Simulation summary

Crystal  Symmetry  Case  Method  Remark  Result  expt.
ScAl3N4  R3m  +0.75% biaxial strain in the (0001) plane  PET-MAD-S 1.6 (machine-learned potential)  -  average volume per atom 12 Å3/atom  -
Bi4SbSc5  Immm  -  DFT-LDA  -  average volume per atom 25 Å3/atom  -
HfSn2Se6  R-3  at 2 GPa  r2SCAN+D3(BJ)-ATM  -  average volume per atom 25 Å3/atom  -
Ni2Ag3  R-3m  -  DFT (PBEsol)  -  elastic modulus C13 96.54 GPa; elastic modulus C33 246.8 GPa; elastic modulus C44 43.49 GPa; Poisson's ratio from the Hill-averaged bulk and shear moduli 0.344; aggregate compressional wave velocity VP 4.631 km s⁻¹; speed of sound (shear waves, polycrystal) 2.260 km s⁻¹  -
AlCuGaTi  Pmmm  on the lattice of HfCuGaAl  r2SCAN meta-GGA  -  density of states N(E) averaged over approximately EF ± 0.2 eV 0.457 states/eV per atom; mean Fermi velocity ⟨vF⟩ 4.660 10⁵ m/s  -
B2FeMn  Amm2  +1.5% biaxial strain in the (001) plane  DFT-LDA  -  density of states N(E) averaged over approximately EF ± 0.2 eV 0.653 states/eV per atom; mean Fermi velocity ⟨vF⟩ 2.696 10⁵ m/s; spin polarisation of the electronic states near the Fermi level -24.00 %; maximum spin magnetic moment on a single atom 1.764 Bohr magnetons  -
BaPb3S2Se4Sr2  C2  -  DFT (PBEsol)  -  formation energy per atom -1.3 eV/atom  -
Ag2HfLiNaS4  P-42m  +1% biaxial strain in the (001) plane  DFT (PBEsol)  -  average volume per atom 24 Å3/atom  -
FrI4K3  Cmmm  -  r2SCAN meta-GGA  -  calculated band gap 4.3 eV  -
CHfTeZr  P-6m2  -  r2SCAN meta-GGA  -  average volume per atom 18 Å3/atom  -
In2BP3  I-4m2  +1.5% uniaxial strain along [001]  DFT (PBEsol)  -  strain energy per atom 1.517 meV/atom; longitudinal stress in uniaxial tension (+) or compression (−) 1.681 GPa  -
TaAgAl2  P4/mmm  -  PET-OMat-S (machine-learned potential)  -  lowest zone-center optical phonon frequency (negative if imaginary) 46.48 cm^-1  -
Al2AuYZn  I4mm  on the lattice of YCuZnAl2  r2SCAN meta-GGA  -  300 K lattice-scattering resistivity in the basal plane 10.93 micro-ohm cm; phonon-limited resistivity along the c axis at 300 K 13.83 micro-ohm cm; λep 0.315; 300 K electron mean free path 11.47 nm  -
2H-SiC  P63mc  +0.8% biaxial strain in the (11-20) plane  GFN1-xTB (tight binding)  -  average volume per atom 11 Å3/atom  unstrained SiC (P63mc): volume 10.34 Å³/atom (diffraction)
ZnAlPS  R3m  +2% biaxial strain in the (10-10) plane, other dimensions held  DFT (PBEsol)  -  strain energy per atom 8.476 meV/atom; average in-plane stress (σxx + σyy)/2 (tensile > 0) 3.602 GPa  -
Ga2MgSe2Te2  C2  -  DFT (PBEsol)  -  mh* (harmonic average over directions) 0.268 mₑ; Hill shear modulus 17.22 GPa; VRH-averaged elastic modulus E 43.99 GPa; Poisson's ratio from the Hill-averaged bulk and shear moduli 0.277; aggregate compressional wave velocity VP 3.393 km s⁻¹  -
Ba3O9Sc4  R-3  +3% biaxial strain in the (11-20) plane  SOGGA  -  calculated Eg (direct) 3.366 eV  -
rock-salt SrO  Fm-3m  -1.6% biaxial strain in the (001) plane  r2SCAN+D3(BJ)-ATM  -  average volume per atom 17 Å3/atom  unstrained SrO (Fm-3m): volume 14.99 Å³/atom (diffraction)
Sr2ScSbO6  I4/m  +0.8% biaxial strain in the (110) plane  DD-r2SCANH  -  calculated Eg (direct) 6.765 eV  -
Hf3N4  C2/m  -2.25% biaxial strain in the (001) plane, other dimensions held  r2SCAN meta-GGA  without LO-TO splitting  top zone-centre optical mode 802 cm^-1  -
BaNbO6Ta  Cm  -0.75% uniaxial strain along [001]  DFT (PBEsol)  -  calculated Eg (direct) 3.690 eV  -
O3Sn2  P21/c  -  PET-OMAD-S (machine-learned potential)  -  average volume per atom 14 Å3/atom  -
ZnHfPtPd  F-43m  -  DFT (PBEsol)  -  lowest zone-center optical phonon frequency (negative if imaginary) 99.10 cm^-1  -
AgGaTa  P4/nmm  -  DFT (PBEsol)  -  bulk modulus 134 GPa  -
Ge3PtSr  I4mm  +3.6% uniaxial strain along [001], other dimensions held  r2SCAN meta-GGA  -  lowest zone-center optical phonon frequency (negative if imaginary) 88.38 cm^-1  -
Al3AsGaN3  P3m1  -  BEEF-vdW  -  average volume per atom 14 Å3/atom  -
Ce2Ru2Zn  Immm  -  DFT (PBEsol)  -  density of states N(E) averaged over approximately EF ± 0.2 eV 1.355 states/eV per atom  -
BiCl6LiRb2  Fm-3m  -  r2SCAN meta-GGA  -  calculated band gap 4.1 eV  -
ZrSSe  P21/m  +1.5% biaxial strain in the (100) plane, other dimensions held  optPBE-vdW  -  strain energy per atom 4.490 meV/atom; average in-plane stress (σxx + σyy)/2 (tensile > 0) 1.933 GPa  -
ScTa2  Fd-3m  -  SCAN  -  formation energy per atom 0.2 eV/atom  -
Au3NbV2  P4/mmm  -  MACE-MPA-0 (machine-learned potential)  -  lowest zone-center optical phonon frequency (negative if imaginary) 58.33 cm^-1  -
BiF6K2Rb  R3  -  vdW-DF-cx  -  elastic modulus C44 10.29 GPa; highest Gamma-point phonon wavenumber of the calculated cell 426.1 cm^-1; excess enthalpy over a mechanical mixture of R3 Rb3BiF6 and R3 K3BiF6 3.314 meV/atom; Poisson's ratio from the Hill-averaged bulk and shear moduli 0.358; aggregate compressional wave velocity VP 3.406 km s⁻¹; speed of sound (shear waves, polycrystal) 1.600 km s⁻¹  -